Task: estimate the SevenNet-l3i5 (machine-learned potential) result for a freestanding sheet of Sn<sub>2</sub>PbGe<sub>3</sub>Se<sub>6</sub>.
Answer: formation energy per atom -0.30 eV/atom

Q: What does DFT-r2SCAN give for Na4Mg4SbP3 (Cm)?
A: The formation energy per atom is -0.55 eV/atom.

Q: What does rev-vdW-DF2 give for SnPtS4 (P2/m)?
A: The formation energy per atom is -0.52 eV/atom.

Q: What does PBE+rVV10L give for cubic Ta<sub>4</sub>CP<sub>3</sub> (Pm-3m, no. 221) (remark: doubtful: it includes the strain energy of another functional's geometry)?
A: The formation energy per atom is -0.24 eV/atom.

Task: estimate the PBE+D3 result for Bi4Se5Te (C2/m).
Answer: formation energy per atom -0.36 eV/atom

Q: What does DFT-PBEsol give for monoclinic Sn<sub>3</sub>Ge<sub>3</sub>N<sub>8</sub> (Pm, no. 6) (remark: doubtful)?
A: The formation energy per atom is 0.09 eV/atom.

Task: estimate the PBE+D3 result for rhombohedral Al<sub>5</sub>PAs<sub>4</sub> (R3m, no. 160) (remark: doubtful: it includes the strain energy of another functional's geometry).
Answer: formation energy per atom -0.53 eV/atom

Q: What does DFT-PBEsol give for a freestanding sheet of As<sub>2</sub>Sb<sub>2</sub>SeTe<sub>4</sub>S?
A: The formation energy per atom is -0.05 eV/atom.

Task: estimate the PBE+D3(BJ) result for In4Al4S3Se5 (Pm).
Answer: formation energy per atom -0.61 eV/atom

Task: estimate the DFT-PBEsol result for monoclinic Al<sub>4</sub>PAs<sub>2</sub>Sb (Cm, no. 8).
Answer: formation energy per atom -0.36 eV/atom

Q: What does DFT-r2SCAN give for trigonal AlB<sub>2</sub>P<sub>2</sub>As (P3m1, no. 156) (remark: doubtful: it includes the strain energy of another functional's geometry)?
A: The formation energy per atom is -0.14 eV/atom.

Task: estimate the SevenNet-l3i5 (machine-learned potential) result for a freestanding sheet of alpha-SnO (thickness 1 layer) (remark: doubtful: it includes the strain energy of another functional's geometry).
Answer: formation energy per atom -1.26 eV/atom

Task: estimate the LAK result for C40 CrSi2 (P6222) (remark: doubtful: it includes the strain energy of another functional's geometry).
Answer: formation energy per atom -0.06 eV/atom
Measurements on CrSi2 (P6222) find a formation enthalpy of -19.14 kcal/mol, or -0.2767 eV/atom (298 K).

Task: estimate the DFT-r2SCAN result for rhombohedral YLuS<sub>3</sub> (R32, no. 155).
Answer: formation energy per atom -2.37 eV/atom

Q: What does SevenNet-l3i5 (machine-learned potential) give for monoclinic AlIn<sub>3</sub>O<sub>6</sub> (Cm, no. 8)?
A: The formation energy per atom is -1.80 eV/atom.

Task: estimate the DFT-r2SCAN result for tetragonal BaSr<sub>3</sub>Ag<sub>8</sub>As<sub>8</sub> (I4/mmm, no. 139) (remark: doubtful: it includes the strain energy of another functional's geometry).
Answer: formation energy per atom -0.54 eV/atom

Q: What does r2SCAN+SOC give for tetragonal Sb<sub>2</sub>Ga<sub>2</sub>YN<sub>5</sub> (I-4m2, no. 119) (remark: doubtful: it includes the strain energy of another functional's geometry)?
A: The formation energy per atom is -0.01 eV/atom.

Q: What does DFT-PBEsol give for Pb3CdSn2Se6 (Cmmm)?
A: The formation energy per atom is -0.48 eV/atom.

Q: What does RPBE give for orthorhombic LaLuO<sub>2</sub>Cl<sub>2</sub> (Imma, no. 74)?
A: The formation energy per atom is -3.13 eV/atom.

Task: estimate the RPBE+D3 result for monoclinic NaLi<sub>3</sub>C<sub>2</sub>O<sub>6</sub> (C2/m, no. 12) (remark: doubtful: it includes the strain energy of another functional's geometry).
Answer: formation energy per atom -1.74 eV/atom

Q: What does r2SCAN+D4 give for zinc blende BP (F-43m, no. 216)?
A: The formation energy per atom is -0.51 eV/atom.
In the lab, it shows a formation enthalpy of -115 kJ/mol (give or take 0.024, from β-rhombohedral boron and white phosphorus, at 298 K, by fluorine combustion calorimetry).

Q: What does MACE-MPA-0 (machine-learned potential) give for trigonal K<sub>2</sub>Pb<sub>2</sub>Si<sub>2</sub>O<sub>7</sub> (P-3, no. 147)?
A: The formation energy per atom is -2.27 eV/atom.

Q: What does DFT-r2SCAN give for Si2GeC (Pm) (remark: doubtful: it includes the strain energy of another functional's geometry)?
A: The formation energy per atom is 0.26 eV/atom.

Task: estimate the PW91 result for rhombohedral CdHgSeTe (R3m, no. 160).
Answer: formation energy per atom -0.40 eV/atom